crystal; symmetry; case; experimental value; method; shear modulus G [GPa]; E [GPa]
rhombohedral Mg3IrO6; R-3, No. 148; -; -; DFT (r2SCAN); 70; 180
orthorhombic ThMoC2; Pnma, No. 62; -; -; DFT (r2SCAN); 116; 297
TiAl3-type TaNi3; -; -; -; DFT (r2SCAN); 104; 274
tetragonal Mn5B3; I4/mcm, No. 140; -; -; DFT (r2SCAN); 167; 389
PKU-5 (Al4B6O15); -; -; -; DFT (r2SCAN); 80; 195
pyrochlore In2Ru2O7; -; -; -; DFT (r2SCAN); 91; 239
Mg2AsF; P21/m; -; -; DFT (r2SCAN); 33; 79
orthorhombic LiMnVO4; Cmcm, No. 63; -; -; r2SCAN+U; 48; 125
hexagonal YV6Sn4Sb2; P6/mmm, No. 191; no spin; -; DFT (r2SCAN); 84.8; 209
chalcopyrite CuAlTe2; -; -; -; DFT (r2SCAN); 27; 70
triclinic Ga4Ge3O12; P-1, No. 2; -; -; r2SCAN+rVV10; 52; 139
orthorhombic Y2GeP; Cmcm, No. 63; -; -; DFT (r2SCAN); 57; 140
monoclinic Mg2O(SO4); C2/m, No. 12; -; -; DFT (r2SCAN); 36; 91
rhombohedral Ac2IrBr; R-3m, No. 166; -; -; DFT (r2SCAN); 20; 53
trigonal MnFe2Co3; P-3m1, No. 164; -; -; DFT (r2SCAN); 127; 315
cubic Fe3Sn; Pm-3m, No. 221; -; -; DFT (r2SCAN); 66; 171
rhombohedral CaSnO3; R-3, No. 148; -; CaSnO3 (Pnma): shear modulus = 89.3 GPa (powder, ultrasonic interferometry); DFT (r2SCAN); 61; 160
monoclinic TiSe3; P2_1/m, No. 11; -; -; r2SCAN+rVV10; 23; 57
paraelectric hexagonal YMnO3; P63/mmc; -; -; DFT (r2SCAN); 78; 203
Y3Au; Pnma; -; -; DFT (r2SCAN); 21; 56
rhombohedral Th3AsN3; R-3, No. 148; -; -; DFT (r2SCAN); 50; 129
rhombohedral Hf4C3; R-3m, No. 166; -; -; DFT (r2SCAN); 95; 243
tetragonal MnCo2Ga3; P4/mmm, No. 123; -; -; DFT (r2SCAN); 64; 164
Mn3PdN antiperovskite; -; -; -; DFT (r2SCAN); 77; 194
tetragonal Sc2Cr3Si4; P4_12_12, No. 92; -; -; DFT (r2SCAN); 103; 235
monoclinic Bi3FeO7; P2_1, No. 4; -; -; r2SCAN+U; 51; 130
Cd5OS4; P21; -; -; r2SCAN+rVV10; 16; 44
orthorhombic Ga2SiO5; Pnnm, No. 58; -; -; DFT (r2SCAN); 73; 188
cubic SrCu3Hf4O12; Im-3, No. 204; -; -; r2SCAN+U; 105; 270
triclinic ZrFe3Co3Ga6; P-1, No. 2; -; -; DFT (r2SCAN); 77; 194
cubic LaCu7O12; Im-3, No. 204; -; -; r2SCAN+U; 96; 249
cubic Pd5Se8; F-43m, No. 216; -; -; DFT (r2SCAN); 14; 38